Simulation summary

r2SCAN meta-GGA predicts that AgZn2AlTe4 (I-42m) has a mean electron effective mass of 0.13 electron masses.
MN12-SX predicts that KTlAu2I4 (I222) (biaxial ε∥ = -1.2%, (010) plane) has a calculated band gap of 3.37 eV.
GGA-PBEsol predicts that InY2Pd3 (P4/mmm) has a formation energy of -0.76 eV per atom.
GGA-PBEsol predicts that ordered In0.5Al0.5BN2 (P3m1) (remark: doubtful) has a static dielectric constant of 13.3.
r2SCAN meta-GGA predicts that TiAlO3 (Pnma) has a volume of 9.0 Å³ per atom.
r2SCAN meta-GGA gives Ba2SrRu3O9 (R-3m) (P = 1.5 GPa) a change in volume of -1.188 %.
CHGNet 0.3.0 (machine-learned potential) gives Ba2SrHf3O9 (P4/mmm) (P = 6 GPa) a volume of 14.1 Å³ per atom.
r²SCAN+SOC predicts that Au2CuPbTe4 (I-42m) has a density of states within about 0.2 eV of the Fermi level of 0.473 states/eV per atom.
GGA-PBEsol gives zinc orthotitanate (I4/mmm) a calculated smallest direct gap of 0.718 eV. Measurements on Zn2TiO4 (cubic inverse spinel, Fd-3m) find an optical gap of 3.56 eV (direct Tauc plot, phase assigned within multiphase powder, diffuse reflectance Tauc plot).
GGA-PBEsol predicts that K7Ag5Sb4O16 (P2) (remark: doubtful) has a hole mass (harmonic mean over directions) of 2.092 m_e.
WC gives ordered Si2.5Ge0.5N4 (Cc) (remark: doubtful: it includes the strain energy of another functional's geometry) a formation energy of -1.05 eV per atom.
GAM gives Ni4AgGa (Cmmm) a formation energy of -0.07 eV per atom.
HSE06+BSE predicts that GaSF (Amm2) has a binding energy of the lowest direct exciton of 0.681 eV and a refractive index at 589 nm with excitons of 2.188.
optPBE-vdW gives MnFe14Al (Cmmm) a net magnetic moment of 1.84 μB per atom.
HSE06 hybrid DFT predicts that ordered PbS0.25Se0.25Te0.5 (Imm2) has a calculated band gap of 0.75 eV.
r²SCAN+D3(BJ) gives Ta2Sn3Te10 (P-3m1) (+2% biaxial strain in the (0001) plane) a density of states within about 0.4 eV of the Fermi level of 0.495 states/eV per atom, an energy relative to the unstrained cell of 6.792 meV/atom and a mean in-plane stress, positive in tension of 1.791 GPa.
GGA-PBEsol predicts that In2Al4As3P3 (P3m1) has a volume of 23.3 Å³ per atom.
r2SCAN meta-GGA gives Hf3Zr2WN6 (P3m1) an elastic constant C33 of 517.8 GPa, an elastic constant C44 of 115.8 GPa, a Poisson's ratio (Hill average) of 0.274, a longitudinal speed of sound in a polycrystal of 6.330 km/s, a transverse speed of sound in a polycrystal of 3.531 km/s and an elastic Debye temperature of 518.9 K.
AM05 gives barium zirconate (I4/mcm) (+6.75% shear deformation between [100] and [001]) (remark: doubtful) a hole mass (harmonic mean over directions) of 1.500 m_e.
HSE06+D3 gives PbRuO3 (P21/m) (P = 4 GPa) a calculated band gap of 0.95 eV.
MGGAC predicts that NbW3Se5Te3 (P3m1) (+3% axial strain along [0001] at fixed cross-section) (remark: doubtful: the run may have ended in a false, metastable or unconverged electronic or spin state) has a density of states within about 0.4 eV of the Fermi level of 0.239 states/eV per atom.
MACE-MPA-0 (machine-learned potential) predicts that BaPbTa2O6 (P4/mmm) has a shear modulus (Hill average) of 66.73 GPa, a Young's modulus (Hill average) of 177.1 GPa, an elastic constant C11 of 295.8 GPa, an elastic constant C12 of 109.8 GPa, an elastic constant C13 of 108.3 GPa and an elastic constant C33 of 292.7 GPa.
DFT-LDA predicts that Ti2Ru3Ni2Al3 (P4mm) (remark: doubtful: it includes the strain energy of another functional's geometry) has a formation energy of -0.68 eV per atom.
HSE06 hybrid DFT gives Sn3Br2I4 (P-3m1) (P = 6 GPa) a calculated band gap of 1.71 eV.
GGA-PBEsol gives WCr2PtC (P4/mmm) a volume of 12.1 Å³ per atom.
r²SCAN+SOC predicts that C2H6Mg (P21/c) has a calculated smallest direct gap of 4.156 eV.
r2SCAN meta-GGA predicts that HfTa3N4 (C2/m) (in the HfMo3N4 lattice) has a density of states within about 0.2 eV of the Fermi level of 0.292 states/eV per atom.
GGA-PBEsol predicts that FeCoIn (P3m1) has a formation energy of 0.15 eV per atom.
GGA-PBEsol predicts that Heusler NbCo2Al (Fm-3m) has a lattice constant a of 5.890 Å, a density of 7.727 g/cm³, a mean distance to the nearest neighbour of 2.551 Å, a shortest distance from Co to its first shell of neighbours of 2.551 Å and a longest distance from Co to its first shell of neighbours of 2.551 Å. Experimentally, NbCo2Al (Fm-3m) has a = 5.94 Å.
PET-OMAD-S (machine-learned potential) gives Zr2N2Te (Immm) a volume of 19.2 Å³ per atom.
DFT-LDA gives MgCd5Se6 (C222) a mean electron effective mass of 0.07 electron masses.
HSE06 hybrid DFT gives Tl2ZnF4 (I4/mmm) (biaxial ε∥ = -1%, (001) plane) an onset of strong absorption (10 per μm) of 4.968 eV, a reflectance at 589 nm of 7.875 %, a refractive index at 589 nm of 1.780, an extinction coefficient at 589 nm of 0.000, a refractive index at 193 nm of 1.898 and an extinction coefficient at 193 nm of 0.990.